revPBE+D3 run on alpha-Bi2O2(SeO3) (Aem2) finished: volume = 16.1 Å³/atom [observed: volume 15.91 Å³/atom (293 K, diffraction)]
LAK run on delafossite silver indium oxide finished: volume = 15.4 Å³/atom [observed: volume 14.63 Å³/atom (diffraction)]
MACE-MPA-0 (a learned potential that was trained on PBE), at its own relaxed structure and not DFT's run on inverse Heusler Fe2CoSi finished: volume = 11.1 Å³/atom
LAK run on calcite-type cobalt carbonate finished: volume = 9.5 Å³/atom [observed: volume 9.37 Å³/atom (diffraction)]
DFT-PBE run on sodium metasilicate (Cmc21) finished: volume = 13.3 Å³/atom [observed: volume 12.58 Å³/atom (diffraction)]
vdW-DF-cx run on Li2MoO4 (R-3) finished: volume = 13.8 Å³/atom [observed: volume 13.49 Å³/atom (150 K, diffraction)]
PBE+D3 run on Ba4B11O20F (Cmc21) finished: volume = 12.2 Å³/atom [observed: volume 12.04 Å³/atom (296 K, diffraction)]
DFT-PBEsol run on lead sesquioxide (P21/c) finished: volume = 15.4 Å³/atom [observed: volume 15.28 Å³/atom (diffraction)]
DFT-PBEsol run on Na2In2GeS6 (Cc) finished: volume = 25.3 Å³/atom [observed: volume 25.07 Å³/atom (293 K, diffraction)]
r2SCAN+D4 run on lacunar spinel GaV4S8 (F-43m) finished: volume = 17.3 Å³/atom [observed: volume 17.34 Å³/atom (diffraction)]
RPBE run on rutile zinc fluoride finished: volume = 12.8 Å³/atom [observed: volume 11.56 Å³/atom (diffraction)]
DFT (r2SCAN) run on B1 silver chloride finished: volume = 21.3 Å³/atom [observed: volume 21.33 Å³/atom (diffraction)]
r2SCAN+U, at 300 K with vibrations run on cubic cobalt(II) oxide (Fm-3m) finished: volume = 9.8 Å³/atom [observed: volume 9.71 Å³/atom (diffraction)]
vdW-DF3-opt2 run on europium (Im-3m) finished: volume = 38.6 Å³/atom
AM05 run on KV4O10 (Cmcm) finished: volume = 13.4 Å³/atom [observed: volume 13.26 Å³/atom (diffraction)]
r2SCAN0 run on zinc-blende copper(I) fluoride finished: volume = 13.8 Å³/atom
PBE+D3 run on YNiGe3 (Cmmm) finished: volume = 17.6 Å³/atom
HSEsol run on NaLiHSiB3O8 (P21/c) finished: volume = 9.7 Å³/atom [observed: volume 9.90 Å³/atom (298 K, diffraction)]
MS2 run on monoclinic copper(II) fluoride finished: volume = 11.7 Å³/atom [observed: volume 11.57 Å³/atom (diffraction)]
DFT-PBE run on alpha-potassium bifluoride (I4/mcm) finished: volume = 14.3 Å³/atom [observed: volume 13.68 Å³/atom (diffraction)]
rev-vdW-DF2 run on 1T-TiS2 (P-3m1) finished: volume = 18.8 Å³/atom [observed: volume 19.14 Å³/atom (diffraction)]
vdW-DF2 run on SrMgSnSe4 (Fdd2) finished: volume = 31.8 Å³/atom [observed: volume 28.47 Å³/atom (293 K, diffraction)]
hybrid DFT (HSE06) run on trigonal Te (P3121) finished: volume = 35.8 Å³/atom [observed: volume 33.94 Å³/atom (diffraction)]
r2SCAN+rVV10 run on spinel-type potassium tetracyanocadmate finished: volume = 23.6 Å³/atom [observed: volume 24.06 Å³/atom (diffraction)]
PET-OMATPES (a learned potential that was trained on r2SCAN), at its own relaxed structure and not DFT's run on AlSb (F-43m) finished: volume = 29.5 Å³/atom [observed: volume 28.86 Å³/atom (diffraction)]
PET-MAD (a learned potential that was trained on r2SCAN), at its own relaxed structure and not DFT's run on Lu5Si3 (P63/mcm) finished: volume = 22.1 Å³/atom [observed: volume 22.35 Å³/atom (diffraction)]
revTPSS run on Cr23C6 (Fm-3m) finished: volume = 9.9 Å³/atom [observed: volume 10.41 Å³/atom (diffraction)]
HSEsol run on Heusler Pd2TiSn (Fm-3m) finished: volume = 16.0 Å³/atom
vdW-DF2 run on RbSb (P212121) finished: volume = 46.4 Å³/atom [observed: volume 42.17 Å³/atom (diffraction)]
DFT-PBEsol run on NaLuS2 (R-3m) finished: volume = 21.2 Å³/atom [observed: volume 21.69 Å³/atom (300 K, diffraction)]
r2SCAN+rVV10 run on alpha-zirconium tungstate finished: volume = 17.6 Å³/atom [observed: volume 17.44 Å³/atom (diffraction)]
AM05 run on cubic lutetium dihydride finished: volume = 10.2 Å³/atom [observed: volume 10.62 Å³/atom (diffraction)]